First-principles data

When an As_i^{0} center in orthorhombic Ga3AlAs4 in Amm2 (32-atom host supercell) is calculated with PBEsol (remark: doubtful), the total spin magnetic moment of the cell is 0.333 μ_B and the maximum local spin moment is 0.040 μ_B. When a Ga_W center in hexagonal WS2 (+4.5% biaxial strain in the (0001) plane, 1/8 doping) is calculated with r²SCAN (remark: doubtful), the total spin magnetic moment of the cell is 0.188 μ_B and the maximum local spin moment is 0.046 μ_B. We ran LDA on trigonal ScInGaN3 in P3m1 and found that its hole effective mass (harmonic mean over directions) is 0.673 m₀. We ran r²SCAN on the (010) surface of Au2O3 in Fdd2 (9.6 Å film) and found that its surface energy γ is 1.42 J m-2. When a (010)-oriented surface of monoclinic Al3PAs2 in Cc (slab thickness = 17.9 Å) is calculated with PET-MAD-S 1.6 (machine-learned potential), the surface energy γ is 0.91 J m-2. We ran PBE+D3(BJ) on a Pb_Bi center (next to 6 Se) in monoclinic Bi2Sb2Se3Te3 in Cm (site fraction 1/6) and found that its cell length a is 7.245 Å, its lattice constant b is 4.212 Å, its lattice parameter c is 19.58 Å, its doped-site bond distance d_avg, averaged over the 6 nearest neighbours is 3.037 Å and its ΔV/V (per-atom volumes) is -0.504 %. When a thin (001)-oriented layer of LiAg2 (film thickness ca. 14 Å, {0001} surface in the underlying hexagonal setting) is calculated with PBEsol, the cell length a is 2.834 Å, the lattice constant b is 4.847 Å, the mean NN distance is 2.767 Å and the thickness t measured between outermost atomic centres is 11.79 Å. When a sheet of graphite (C) in P63/mmc (2 layers) is calculated with LDA (remark: doubtful: differences from other cells or methods may come from unequal k-meshes, smearings or other settings), the cleaving energy is 0.18 J m-2. We ran PBE on a (110)-oriented surface of cubic BeCoNiGe in F-43m (slab thickness = 7.7 Å) and found that its calculated bandgap energy is 0.00 eV. We ran PET-OMat-S (machine-learned potential) on a (110)-oriented surface of tetragonal TiCrN2 in P4/mmm (slab thickness = 8.3 Å) and found that its surface energy γ is 0.88 J m-2. When the (100) surface of β-tin-type InSb in I-4m2 (11.9 Å film) is calculated with revPBE, the work function is 4.24 eV. Experimentally, InSb (zinc blende, F-43m) has a work function of 4.77 eV. We ran PET-MAD-S 1.6+D3(BJ) (machine-learned potential) on rhombohedral CaZrS3 in R32 and found that its formation energy from the elements is -2.09 eV per atom. We ran HSE06@PBE on a (10-10)-oriented surface of greenockite (CdS) (slab thickness = 14.3 Å) and found that its calculated bandgap energy is 2.23 eV. Experiment gives bulk CdS (hexagonal, P63mc) a band gap of 2.42 eV. When cubic MgCuCr4Se8 in F-43m is calculated with PBE, the calculated bandgap energy is 0.00 eV. We ran HSE06 on a (110)-oriented surface of rock-salt NaBr in Fm-3m (slab thickness = 4.2 Å) and found that its E_vac − E_VBM is 7.04 eV. We ran PBE on a (010)-oriented surface of orthorhombic TiNbMo2 in Imm2 (slab thickness = 8.9 Å) and found that its mean NN distance is 2.641 Å, its slab thickness d between the centres of the outermost atoms is 6.628 Å and its minimum atomic pair distance r_min is 2.601 Å. When C substituting for N (next to 1 Al and 3 Sc) in ScAlN2 in P3m1 (1 in 18) is calculated with MACE-MPA-0 (machine-learned potential), the substitution energy E_sub is 3.98 eV. We ran PBE+D3(BJ) on a V_Ga^{0} center in trigonal In3GaSe3S in P3m1 (32-atom host supercell, chemical potentials taken from the elemental phases) and found that its energy of formation is 2.30 eV. When a 2D form of rhombohedral ZnGeBr6 in R3 (2 monolayers) is calculated with HSE06@PBE (remark: doubtful: the reference from which the result counts may be unsound), the CBM depth below vacuum is 5.33 eV. We ran MACE-MPA-0 (machine-learned potential) on an O_N center in trigonal Ta2N in P-3m1 (site fraction 1/9) and found that its substitution energy E_sub is -0.76 eV. We ran PBEsol on a (11-20)-oriented surface of rhombohedral CoNiSi4 in R-3m (slab thickness = 7.5 Å) (remark: doubtful) and found that its electronic DOS in a window of about ±0.2 eV centered on the Fermi energy is 0.404 states/eV per atom. When a thin (10-10)-oriented layer of TaNbN2 (t ≈ 10 Å, outermost N atoms replaced with P) is calculated with PBEsol, the mean NN distance is 2.218 Å, the thickness t measured between outermost atomic centres is 10.46 Å and the substituent–host nearest-neighbor distance in the film is 2.554 Å. When a (100)-oriented surface of orthorhombic TiTaSi2 in Immm (slab thickness = 7.1 Å) is calculated with PBE (remark: doubtful), the electronic DOS in a window of about ±0.2 eV centered on the Fermi energy is 0.686 states/eV per atom. We ran PBEsol on tetragonal MgMnGe in P4/nmm and found that its atomic volume is 15.7 Å³ per atom. Experimentally, it has a volume of 17.14 Å³/atom (diffraction). We ran rVV10 on trigonal MnCl3 in P3_212 (remark: not the ground state) and found that its cell length a is 6.090 Å, its lattice parameter c is 17.30 Å, its ρ is 2.892 g/cm^3, its mean NN distance is 2.302 Å and its mean interlayer spacing ⟨d⟩ is 5.766 Å. We ran PBEsol on the (11-20) surface of CdHg4S5 in R3m (8.3 Å film) and found that its mean NN distance is 2.470 Å, its slab thickness d between the centres of the outermost atoms is 6.659 Å and its minimum atomic pair distance r_min is 2.458 Å. We ran AM05 on tetragonal SnSiC2 in I-42d and found that its calculated largest energy gap near the Fermi level is 1.212 eV and its calculated electronic gap between occupied and empty levels is 1.212 eV. We ran MACE-MPA-0 (machine-learned potential) on Ti5Nb2C3N4 in R3m and found that its Hill-averaged shear modulus GH is 167.3 GPa, its VRH Young's modulus is 420.9 GPa, its C11 is 507.5 GPa, its C12 is 169.1 GPa, its C13 is 198.2 GPa and its C33 is 460.6 GPa. When a (010)-oriented surface of orthorhombic SnGeN2 in Ima2 (slab thickness = 7.7 Å) is calculated with HSE06@PBE, the E_vac − E_VBM is 4.92 eV. We ran PBEsol+D3 on Ga4SeS3 in Cm and found that its atomic volume is 21.8 Å³ per atom. We ran PBEsol on a Cd_Al center (14-fold site) in monoclinic IrCu2Al3 in C2/m (site fraction 1/12) and found that its electronic DOS in a window of about ±0.4 eV centered on the Fermi energy is 0.241 states/eV per atom. When Br substituting for S in pyrite-type CdS2 in Pa-3 (1 in 16) is calculated with r²SCAN, the calculated largest energy gap near the Fermi level is 0.695 eV and the calculated electronic gap between occupied and empty levels is 0.546 eV.